Crystal; Symmetry; Method; Formation energy [eV atom⁻¹]; measured
CaAu4Zn2Ga; R-3m; r2SCAN meta-GGA; -0.4; -
Ba2Ni2Ga3; C2/m; r2SCAN meta-GGA; -0.4; -
ScZrGa4; Imm2; r2SCAN meta-GGA; -0.6; -
Fr2NaBiBr6; Fm-3m; r2SCAN+rVV10; -1.5; -
LaOs2B2; Fddd; r2SCAN meta-GGA; -0.5; -
Fe2CoSi; P4mm; r2SCAN meta-GGA; -0.2; -
Au2InAsSe4; P1; r2SCAN+rVV10; -0.2; -
K3LaEr2S6; C2/m; r2SCAN+rVV10; -2.2; -
CdZnCl4; C2/m; r2SCAN+rVV10; -1.4; -
Cu2IBr4; P1; r2SCAN+rVV10; -0.2; -
BaAgIn2Pb; I4mm; r2SCAN meta-GGA; -0.5; -
LiGaHfBr6; P-31c; r2SCAN+rVV10; -1.4; -
Li2ZrF6; P21/c; r2SCAN meta-GGA; -3.7; -
RbK3F4; Cmmm; r2SCAN meta-GGA; -2.9; -
YMn6Sn4Ge2; P6/mmm; r2SCAN meta-GGA; -0.2; -
Pd8GeP2; C2/m; r2SCAN meta-GGA; -0.5; -
InGeIrO6; P-31c; r2SCAN meta-GGA; -1.4; -
Y5Ge3; I4/mcm; r2SCAN meta-GGA; -0.8; Y5Ge3 (P63/mcm): formation enthalpy = -719 kJ/mol (give or take 0.052, at 298 K)
La2ZnSnO6; R-3; r2SCAN meta-GGA; -2.8; -
Ca3NiCl8; R-3m; r2SCAN+U+rVV10; -2.2; -
rocksalt strontium telluride; Fm-3m; r2SCAN+rVV10; -2.0; -
Zr5CoPb3; P63/mcm; r2SCAN meta-GGA; -0.4; -
Hf2Co3Ni4; Fmmm; r2SCAN meta-GGA; -0.3; -
RbLi2AcI6; R-3; r2SCAN+rVV10; -1.6; -
Hf5Mn4Ni; P4/mmm; r2SCAN meta-GGA; -0.1; -
Ag2Cr3TaS8; Pm; r2SCAN meta-GGA; -0.8; -
Y3Rh9Sn3Ge2; P-62m; r2SCAN meta-GGA; -0.8; -
La5Ni2Ge5; C2/m; r2SCAN meta-GGA; -0.8; -
Na2Cu2NpSe4; C2/m; r2SCAN meta-GGA; -1.1; -
nickel tantalate; Pbcn; r2SCAN+U; -2.8; -
Sc7Ni3; P63mc; r2SCAN meta-GGA; -0.3; -
Ca4AuGa; C2/c; r2SCAN meta-GGA; -0.5; -